Simulation summary

DFT-HSE06 gives IrCo4Ag (space group P3m1) a calculated energy gap of 0.00 eV.
In the lab, GaP0.75As0.25 (alloy, F-43m) shows a band gap of 2.12 eV (300 K, indirect, single-crystal epitaxial film, optical measurement). TASK predicts that Ga4P3As (space group #160) has a calculated energy gap of 2.17 eV.
In experiments on PdSe2 (orthorhombic, Pbca), the band gap is 0.4 eV (polycrystal, thermal gap, p-type). DFT-PBEsol predicts that cubic PdSe2 (strained +5.4% in shear between [110] and [001]) has a calculated energy gap of 0.00 eV.
CAM-B3LYP gives KLiTlSb (space group #160) a calculated energy gap of 2.62 eV.
Experimentally, Ba0.5Sr0.5TiO3 (alloy, Pm-3m) has an optical gap of 3.96 eV (film). HSE12 predicts that BaSrTi2O6 (space group Pmm2) has a calculated energy gap of 4.14 eV.
BLYP predicts that TlFeCl6 (space group #148) (spin-parallel state) has a calculated energy gap of 0.30 eV.
DFT-r2SCAN gives Na2SrSe2 (space group #164) (under biaxial strain of -2% in the (11-20) plane) a calculated energy gap of 3.10 eV.
HSEsol gives Na2ZnBr4 (space group #65) (under biaxial strain of +2% in the (001) plane) a calculated energy gap of 4.32 eV.
Experiment gives unstrained ZnTiO3 (R-3) a band gap of 3.06 eV. evGW@r2SCAN gives ZnTiO3 (space group #62) (with the lattice vectors of CdTiO3) a calculated energy gap of 4.46 eV.
DFT-HSE06 predicts that SrAu2GeS2Se2 (space group #5) (remark: doubtful: the cells may differ in a second way, such as a distortion that only some of them made, so their differences needn't come from the stated change) has a calculated energy gap of 1.93 eV.
mBEEF gives Fe10SnPb (space group #12) a calculated energy gap of 0.00 eV.
DFT-PBEsol gives Sc3CdIr4Rh4Al4 (space group #215) a calculated energy gap of 0.00 eV.
When unstrained Ag2ZnSiS4 (Pc) is measured, the optical gap is 3.28 eV (at an unstated temperature, by diffuse reflectance spectroscopy). DFT-PBEsol gives Ag2ZnSiS4 (space group Pc) (+1.5% uniaxial strain along [001]) a calculated energy gap of 1.67 eV.
B1WC predicts that Mg6TiO8 (space group #225) has a calculated energy gap of 5.29 eV.
PBEsol+DMFT predicts that Z phase (NbCrN) (under biaxial strain of +1.6% in the (100) plane) has a calculated energy gap of 0.00 eV.
WC gives GaAl4N5 (space group I4/m) (-4.5% uniaxial strain along [100]) a calculated energy gap of 3.23 eV.
SCAN predicts that Hf2TiW3C2 (space group #156) (+2.25% equibiaxial strain in (0001), other strain components zero) has a calculated energy gap of 0.00 eV.
DFT-HSE06 predicts that RuAgF6 (space group #163) has a calculated energy gap of 1.92 eV.
When Mg2Si (antifluorite, Fm-3m) is measured, the band gap is 0.77 eV (0 K). DFT-r2SCAN predicts that anticotunnite Mg2Si has a calculated energy gap of 0.00 eV.
PBEsol+SOC predicts that CePt2Zn3 (space group #191) has a calculated energy gap of 0.00 eV.
SOGGA11 predicts that Ni4AgSn2Sb (space group #139) (with the lattice vectors of Ni4InSn2Sb) has a calculated energy gap of 0.00 eV.
r2SCAN+rVV10 predicts that Nb3VAu2 (space group #2) has a calculated energy gap of 0.00 eV.
rVV10 predicts that C2P2O6Te2 (space group #15) (at 6 GPa) has a calculated energy gap of 1.09 eV.
GW (G₀W₀@r2SCAN) gives a sheet of WMoS3Se (-1% uniaxial strain in its plane, at right angles to a shortest lattice vector) a calculated energy gap of 2.66 eV.